Calculated properties

Task: estimate the HSE06@PBE result for orthorhombic SnSi3O8 in No. 65 ([010]–[001] shear strain: +1.12%).
Answer: calculated band gap 5.50 eV

Q: What does r2SCAN give for orthorhombic TlFeLaO4 in No. 67?
A: The largest local magnetic moment (spin contribution) is 3.810 μ_B.

Q: What does PBEsol0 give for LiNa2CuSe2 in P-6m2 (+0.5% biaxial strain in the (0001) plane)?
A: The calculated band gap is 2.15 eV.

Q: What does PBEsol give for tetragonal MoWO6 in No. 103 (uniaxial strain ε = +1.5% along [001])?
A: The length of lattice vector a is 5.201 angstrom, the lattice parameter c is 8.052 angstrom, the density ρ is 5.731 g/cm3, the average nearest-neighbour interatomic distance is 1.814 angstrom, the smallest first-neighbour distance of tungsten is 1.760 angstrom and the d_max from W to its first coordination shell is 1.901 angstrom.

Task: estimate the PBE result for orthorhombic Cu3AsP2Cl2 in No. 42 (4.5 GPa).
Answer: DOS near EF (about ±0.2 eV) 0.327 states/eV per atom

Q: What does HSE03 give for monoclinic W2GaCuO8 in No. 3?
A: The calculated lowest direct bandgap is 1.279 eV.

Q: What does r2SCAN give for WReSe4 in P-6m2 (remark: doubtful: it includes the strain energy of another functional's geometry)?
A: The enthalpy of formation is -0.33 eV/atom.

Task: estimate the PBE result for tetragonal Cu2CaSrO4 in No. 139 (-0.5% (001) biaxial strain).
Answer: length of lattice vector a 5.511 angstrom, lattice parameter c 6.710 angstrom, density ρ 5.194 g/cm3, average nearest-neighbour interatomic distance 2.104 angstrom, smallest first-neighbour distance of oxygen 1.949 angstrom and d_max from O to its first coordination shell 1.949 angstrom

Q: What does PBE give for rhombohedral TiSiC2 in No. 160?
A: The enthalpy of formation is -0.12 eV/atom.

Q: What does PBE give for CuInTe2 in I-42d (+1.5% biaxial strain in the (100) plane)?
A: The calculated band gap is 0.00 eV.
Measurements on unstrained CuInTe2 (I-42d) find a band gap of 1.0 eV.

Q: What does LDA give for tetragonal Zn3SnTe4 in No. 123 (4 GPa)?
A: The DOS near EF (about ±0.2 eV) is 0.284 states/eV per atom.

Task: estimate the WC result for monoclinic VTa3O10 in No. 6 (3 GPa) (remark: doubtful).
Answer: CBM effective mass 1.58 m0

Q: What does WC give for tetragonal NiRu2 in No. 129 (+2% (100) biaxial strain)?
A: The calculated band gap is 0.00 eV.

Task: estimate the PBE+D3(BJ) result for tetragonal AlPd3Zr2Cl2 in No. 119.
Answer: length of lattice vector a 3.486 angstrom, lattice parameter c 26.22 angstrom, density ρ 6.249 g/cm3, average nearest-neighbour interatomic distance 2.587 angstrom, smallest first-neighbour distance of palladium 2.465 angstrom and d_max from Pd to its first coordination shell 2.749 angstrom

Q: What does PBEsol give for tetragonal Al2InYAs4 in No. 123?
A: The volume per atom is 21.1 Å^3/atom.

Q: What does PET-MAD-S 1.6+D3(BJ) (machine-learned potential) give for rhombohedral InScLu2N4 in No. 160?
A: The incompressibility is 187 GPa.

Q: What does r2SCAN give for full-Heusler AlFeCo2?
A: The total magnetic moment per atom is 1.25 μ_B/atom.
As measured, AlFeCo2 (Fm-3m) has a saturation moment per atom of 1.317 μB.

Q: What does PBE give for AlB2-type MgB2 (9 GPa)?
A: The relative volume variation is -5.444 %.

Q: What does LDA give for trigonal TiS2 in No. 164 (at the lattice parameters of HfS2)?
A: The elastic stiffness coefficient c44 is 8.97 GPa and the Voigt-Reuss-Hill Poisson ratio ν_VRH is 0.055.

Q: What does PBE+D3(BJ) give for monoclinic SnHfS3Se in No. 8 ((001) biaxial strain, ε∥ = +2%, ε⊥ = 0)?
A: The strain energy per atom is 5.323 meV/atom and the average in-plane stress (tensile positive) is 1.832 GPa.

Q: What does PET-MAD-S 1.6 (machine-learned potential) give for AgMo3 in P4/mmm (remark: doubtful: it relaxed to a cell whose proportions differ from the given one's by over 8%)?
A: The GH is 52.90 GPa, the Hill-averaged Young's modulus is 142.4 GPa, the elastic stiffness coefficient c11 is 226.1 GPa, the elastic stiffness coefficient c12 is 115.9 GPa, the elastic stiffness coefficient c13 is 138.4 GPa and the elastic stiffness coefficient c33 is 160.7 GPa.

Q: What does PBE give for tetragonal ZrBa2Te4 in No. 139?
A: The enthalpy of formation is -1.30 eV/atom.

Q: What does GW (G₀W₀@PBE) give for trigonal AlSc2N3 in No. 164?
A: The calculated band gap is 1.32 eV.

Task: estimate the r2SCAN result for tetragonal Fe2CdF8 in No. 97.
Answer: total magnetic moment per atom 0.00 μ_B/atom